As measured, RbBr (Fm-3m) has a volume of 40.65 Å³/atom (diffraction). Calculations on B2 RbBr with PET-MAD-S 1.6+D3(BJ) (machine-learned potential) yield an average volume per atom of 34 Å3/atom. With HSE06@PBE, we obtain for a two-dimensional (2D) nanosheet of ordered In0.5Ga0.5S (bilayer, one layer rotated by 180°, S at the hollow site) a calculated energy band gap of 2.2 eV. With optB88-vdW, we obtain for orthorhombic ordered Ba1.5Sr0.5Sb (Immm, no. 71) an average volume per atom of 43 Å3/atom. Calculations on orthorhombic YNiIr (Imma, no. 74) (superlattice with 1/1 periodicity) with PBEsol yield a mean density of states in a window of roughly ±0.4 eV centred on EF of 0.823 states/eV per atom. With r2SCAN, we obtain for trigonal In2Al4As4BiP (P3m1, no. 156) (superlattice with 1/1 periodicity) a mean density of states in a window of roughly ±0.4 eV centred on EF of 0.133 states/eV per atom. With PBEsol, we obtain for hexagonal Ta4Nb2C3N3 (P-62m, no. 189) (superlattice with 1/1 periodicity) an E_f of -0.8 eV per atom. With HSE06@PBE, we obtain for a two-dimensional (2D) nanosheet of PbSe (bilayer, one layer rotated by 180°, Pb at the hollow site) (remark: doubtful) an electron affinity of 5.5 eV. With HSE06+D3(BJ), we obtain for a two-dimensional (2D) nanosheet of SnS2 (180°-twisted bilayer with S directly above non-interfacial S) an electron affinity of 5.0 eV.